Calculated properties

## NaAg2AlCl6 (R3, No. 146)
DFT-PBEsol results
elastic tensor component C13: 24.61 GPa
elastic tensor component C33: 40.49 GPa
elastic tensor component C44: 10.22 GPa
VRH Poisson's ratio: 0.370
longitudinal acoustic velocity (polycrystalline average): 3.641 km/s
speed of sound (shear waves, polycrystal): 1.653 km/s

## Pb2Hg5SeTe6 (R3m, No. 160)
DFT-PBEsol results
mean atomic volume: 28.1 Å^3/atom

## Hf3Zr2VN6 (P3m1, No. 156), biaxial ε∥ = +2%, (0001) plane
DFT-PBEsol results
computed bandgap energy: 0.00 eV

## W5Nb (P4/mmm, No. 123)
DFT (LDA) results
computed bandgap energy: 0.00 eV

## Mo2As3 (C2/m), -1.6% biaxial strain in the (001) plane
DFT (LDA) results
density of states within about 0.2 eV of the Fermi energy: 0.409 states/eV per atom

## Ti2CN (C2/m, No. 12), +3% [100] uniaxial strain, lateral dimensions fixed
CHGNet 0.3.0 (machine-learned potential) results
strain energy Es: 10.38 meV per atom
uniaxial normal stress (compression negative): 10.38 GPa

## Cs2KCrF6 (Fm-3m, No. 225)
DFT-r2SCAN results
mean atomic volume: 18.2 Å^3/atom
lab value: volume = 18.25 Å³/atom (diffraction)

## Ta2ReS6 (Cm)
HSE06+D3(BJ) results
computed bandgap energy: 0.00 eV

## C4H16B5NO11 (P1, No. 1), biaxial ε∥ = +0.75%, (001) plane
r2SCAN+rVV10 results
mean atomic volume: 9.1 Å^3/atom
lab value: unstrained C4H16B5NO11 (P1): volume = 9.50 Å³/atom (120 K, diffraction)

## TiCr2Pt9 (P4/mmm)
DFT-HSE06 results
density of states within about 0.4 eV of the Fermi energy: 0.576 states/eV per atom
spin polarisation near the Fermi level: 18.72 %
largest atomic spin magnetic moment: 3.426 μ_B

## Nb4V2Mo3 (P-3m1, No. 164), biaxial ε∥ = +1%, (0001) plane
DFT-PBEsol results
mean atomic volume: 15.8 Å^3/atom

## La2Cu2AlInGa4 (Pmm2)
DFT-HSE06 results
lowest optical phonon frequency at Γ (imaginary shown as negative): 65.27 cm-1